Calculated properties

Formula, Space group, System, Method, Remark, Result, experimental value
Zn3Cd3Se2Te4, No. 156, -, PET-MAD-S 1.6 (machine-learned potential), -, GH 17.73 GPa; VRH Young's modulus 46.86 GPa; elastic constant C11 65.64 GPa; elastic constant C12 31.31 GPa; elastic constant C13 28.30 GPa; elastic constant C33 89.40 GPa, -
Cu4Ag4Ge, I4/mmm, -, MACE-MPA-0 (machine-learned potential), -, cell volume per atom 15.3 A^3/atom, -
LaScPt2Zn, No. 119, "ε_biax = +3% in the (001) plane, all other strains zero", HSE, -, calculated VBM–CBM gap 0.00 eV, -
CuPt, No. 166, -, r²SCAN, -, cell volume per atom 13.6 A^3/atom, -
Cd3Zn2S5, I-4m2, -, r²SCAN, -, "lowest zone-centre optic mode frequency (negative when imaginary) 43.73 cm⁻¹; directionally averaged lattice thermal conductivity κL at 300 K 9.699 W m-1 K-1; κL (⊥ c, 300 K) 10.73 W m-1 K-1; isotopically pure lattice thermal conductivity κ_pure at 300 K, averaged over x, y and z 10.16 W m-1 K-1", -
Cs2K2ZnP2, No. 166, -, HSE, -, lowest zone-centre optic mode frequency (negative when imaginary) 38.67 cm⁻¹, -
LaPdZn2Al, No. 44, -, PET-OMat-S (machine-learned potential), -, bulk modulus 76 GPa, -
KInTe2, I-4m2, -, r²SCAN, -, "lowest zone-centre optic mode frequency (negative when imaginary) 51.32 cm⁻¹; directionally averaged lattice thermal conductivity κL at 300 K 1.205 W m-1 K-1; κL (⊥ c, 300 K) 1.485 W m-1 K-1; c-axis lattice thermal conductivity at 300 K 0.646 W m-1 K-1; isotopically pure lattice thermal conductivity κ_pure at 300 K, averaged over x, y and z 1.213 W m-1 K-1", -
Y3ZnAlIn, No. 139, -, SG4, -, cell volume per atom 23.5 A^3/atom, -
Li2TlCl3, Immm, -, optB86b-vdW, -, harmonic mean of the directional hole effective masses 0.837 m_e, -
rhombohedral Al4C3, No. 166, -, MACE-MPA-0+D3(BJ) (machine-learned potential), without LO-TO splitting, ω_max(Γ) 798 cm⁻¹, "highest zone-centre phonon 864 cm⁻¹ (the highest of six Raman-active modes, at room temperature, by Raman spectroscopy, on a powder)"
Cd4S3Te, No. 6, -, r²SCAN, -, harmonic mean of the directional hole effective masses 0.336 m_e; ω_max(Γ) of the simulation cell 280.9 cm⁻¹, -
Ga3As2Sb, No. 186, in the Al3As2Sb lattice, HISS, -, calculated smallest valence-to-conduction band gap at the same k-point 0.540 eV, -
Ba2V2Se2OF2, No. 139, under uniaxial strain of -0.75% in the [100] direction, GGA-PBEsol, not the ground state; doubtful: two programs disagree under PBEsol, "density of states within about 0.2 eV of the Fermi energy 0.388 states/eV per atom; near-EF spin polarization -12.38 %; maximum site-projected spin moment 1.578 μB; strain energy -25.13 meV/atom; σ (uniaxial, tension positive) -2.097 GPa", -
RbNaZnS2, No. 15, shear strain of +1.8% between the [010] and [100] directions, RS-DDH+SOC, -, calculated smallest valence-to-conduction band gap at the same k-point 4.230 eV, -
HfAlS, P4/nmm, -, GGA-PBEsol, -, bulk modulus 125 GPa, -